1. CdIn2S4 (space group Fd-3m): r2SCAN lattice constant a 10.918 Å; vs expt.: a = 10.797 Å (spinel)
2. Pd2ZrIn (space group Fm-3m): PBE lattice constant a 6.628 Å; vs expt.: a = 6.536 Å (L2_1 Heusler, polycrystal, powder XRD)
3. ThOSe (space group P4/nmm): rVV10 lattice constant a 4.077 Å, lattice constant c 7.177 Å; vs expt.: a = 4.04, c = 7.02 Å (PbFCl type)
4. CoPS3 (space group C2/m): r2SCAN lattice constant a 5.899 Å, lattice constant b 10.254 Å, lattice constant c 6.868 Å, cell angle β 106.94 degrees; vs expt.: a = 5.901 Å (on the paper's own axes)
5. fluorapatite (Ca5(PO4)3F): RPBE lattice constant a 9.679 Å, lattice constant c 6.979 Å; vs expt.: a = 9.39, c = 6.88 Å (fluorapatite, single crystal, natural Durango crystal, minor Cl and rare earths)
6. A15 Mo3Si (space group Pm-3n): r2SCANh lattice constant a 4.865 Å; vs expt.: a = 4.89 Å
7. Cr3B4 (chromium boride) (space group Immm): r2SCAN+D4 lattice constant a 2.918 Å, lattice constant b 2.972 Å, lattice constant c 12.842 Å; vs expt.: a = 2.952, b = 2.986, c = 13.02 Å (diffraction, on the paper's own axes)
8. Cu2ZnSnS4 (copper zinc tin sulfide) (space group I-4): r2SCAN lattice constant a 5.414 Å, lattice constant c 10.823 Å; vs expt.: a = 5.43, c = 10.81 Å (tetragonal)
9. chalcostibite CuSbS2 (space group Pnma): PBE lattice constant a 6.140 Å, lattice constant b 3.836 Å, lattice constant c 14.503 Å; vs expt.: a = 6.016, b = 3.797, c = 14.499 Å (powder XRD, on the paper's own axes)
10. B2 ZrRu: vdW-DF-cx lattice constant a 3.237 Å; vs expt.: a = 3.25 Å (diffraction)
11. pyrite-type MnTe2 (space group Pa-3): PBE+U lattice constant a 7.069 Å; vs expt.: a = 6.953 Å (C2)
12. BaV6O11 (space group P63/mmc): revPBE+D3 lattice constant a 5.798 Å, lattice constant c 13.181 Å
13. perovskite KMgF3: rVV10 lattice constant a 4.014 Å; vs expt.: a = 3.973 Å (perovskite)
14. LuPd3 (space group Pm-3m): optB88-vdW lattice constant a 4.077 Å; vs expt.: a = 4.029 Å (diffraction)
15. orthorhombic HoCoO3: vdW-DF2 lattice constant a 5.613 Å, lattice constant b 7.524 Å, lattice constant c 5.247 Å; vs expt.: a = 5.416, b = 7.375, c = 5.144 Å (diffraction, on the paper's own axes)
16. phenacite-type Li2WO4: SCAN lattice constant a 14.299 Å, lattice constant c 9.530 Å; vs expt.: a = 14.361 Å (trigonal, 300 K, powder XRD)